DFT-LDA predicts that YAlN<sub>2</sub> (space group P3m1, No. 156) ((0001) plane strained biaxially by +2%, remaining dimensions unchanged) has a CBM effective mass of 0.25 m_0.
DFT (PBE) predicts that MgPbSe<sub>2</sub> (space group R-3m, No. 166) has a CBM effective mass of 0.25 m_0.
In the lab, unstrained AlSb (zincblende, F-43m) shows an electron mass of 0.4 m_e. DFT (PBE) predicts that B3 AlSb (sheared by +5.4% between the [001] and [110] axes) has a CBM effective mass of 0.16 m_0.
DFT (PBEsol) predicts that ordered AlAs<sub>0.5</sub>Sb<sub>0.5</sub> (space group P-4m2, No. 115) has a CBM effective mass of 0.13 m_0.
SCAN predicts that orthorhombic BaCl<sub>2</sub> has a CBM effective mass of 0.68 m_0.
Experimentally, ZnSe (zincblende, F-43m) at ambient pressure has an electron mass of 0.14 m_e. DFT (PBEsol) predicts that wurtzite ZnSe (space group P63mc) (at 2 GPa) has a CBM effective mass of 0.10 m_0.
GLLB-SC predicts that In<sub>2</sub>AlN<sub>3</sub> (space group P-3m1, No. 164) (-2.4% strain applied along the [0001] axis) has a CBM effective mass of 0.17 m_0.
DFT-LDA predicts that Cu2AlInTe4 (space group I-4) has a CBM effective mass of 0.06 m_0.
PW91 predicts that InAlO<sub>3</sub> (space group R3m, No. 160) (+1.2% equibiaxial strain in (0001)) has a CBM effective mass of 0.24 m_0.
GLLB-SC gives MgZnTe2 (space group P63mc) a CBM effective mass of 0.14 m_0.
In the lab, InP (F-43m) shows an electron mass of 0.078 m_e (Γ valley). DFT-LDA gives zinc-blende InP (space group F-43m) a CBM effective mass of 0.04 m_0.
Experiment gives SiC (F-43m) an electron mass of 0.31 m_e (zincblende). DFT-LDA gives 3C-SiC a CBM effective mass of 0.29 m_0.
DFT-LDA predicts that Sr<sub>4</sub>Cl<sub>7</sub>F (space group P-43m, No. 215) has a CBM effective mass of 0.43 m_0.
PBE+D3(BJ) gives B<sub>2</sub>PSb (space group R3m, No. 160) (-3% strain applied along the [0001] axis) a CBM effective mass of 0.34 m_0.
Experiment gives unstrained ZnO (wurtzite, P63mc) an electron mass of 0.24 m_e. DFT (PBEsol) predicts that ZnO (space group F-43m, No. 216) (+2.4% [110] uniaxial strain, lateral dimensions fixed) has a CBM effective mass of 0.11 m_0.
TASK gives Sc2AlN3 (space group I4/mmm) a CBM effective mass of 0.28 m_0.
LAK gives hexagonal La<sub>2</sub>O<sub>2</sub>S (space group P-3m1, No. 164) a CBM effective mass of 1.00 m_0.
DFT (PBE) gives Na<sub>2</sub>Te (space group Fm-3m, No. 225) (-0.8% equibiaxial strain in (001)) a CBM effective mass of 0.22 m_0.
GLLB-SC gives cubic K3Bi (space group Fm-3m) a CBM effective mass of 0.16 m_0.
DFT (PBE) gives GaAl<sub>2</sub>P<sub>2</sub>As (space group I-4m2, No. 119) (remark: doubtful) a CBM effective mass of 0.36 m_0.
optB88-vdW gives Sc3AlN4 (space group I4/mmm) (+1% biaxial strain in the (001) plane, other dimensions held) a CBM effective mass of 0.25 m_0.
r2SCAN meta-GGA gives NaN<sub>3</sub> (space group R-3m, No. 166) a CBM effective mass of 1.49 m_0.
MS2 gives Na<sub>4</sub>H<sub>3</sub>I (space group Pm-3m, No. 221) a CBM effective mass of 0.52 m_0.
DFT-LDA gives Pb2MgWO6 (space group Fm-3m) a CBM effective mass of 0.91 m_0.
Experimentally, unstrained BP (zincblende, F-43m) has an electron mass of 0.67 m_e (300 K). PBEsol+D3(BJ) gives zinc blende BP (space group F-43m, No. 216) (-3% equibiaxial strain in (111)) a CBM effective mass of 0.34 m_0.
In the lab, CdSe (F-43m) shows an electron mass of 0.119 m_e (film, doped, 10.5 nm, 4.2 K, cyclotron resonance). DFT-LDA gives zinc-blende CdSe (space group F-43m) a CBM effective mass of 0.05 m_0.
DFT (PBEsol) predicts that ordered In<sub>0.5</sub>Al<sub>0.5</sub>P (space group P3m1, No. 156) (+1.6% equibiaxial strain in (0001)) has a CBM effective mass of 0.19 m_0.
DFT (PBEsol) gives tetragonal perovskite PbTiO<sub>3</sub> (+2% equibiaxial strain in (001)) (remark: doubtful) a CBM effective mass of 0.79 m_0.
DFT-LDA predicts that Al<sub>2</sub>GaN<sub>3</sub> (space group P-3m1, No. 164) has a CBM effective mass of 0.35 m_0.
r2SCAN+D4 predicts that B1 NaF (-2% strain applied along the [110] axis) has a CBM effective mass of 0.57 m_0.
DFT-LDA gives ordered Mg<sub>0.5</sub>Cd<sub>0.5</sub>Se (space group P3m1, No. 156) a CBM effective mass of 0.12 m_0.
In the lab, unstrained C (diamond, Fd-3m) shows an electron mass of 0.386 m_e (single crystal, conductivity, time-resolved cyclotron resonance). GFN1-xTB (tight binding) gives cubic diamond (C) (-2% equibiaxial strain in (001)) a CBM effective mass of 0.36 m_0.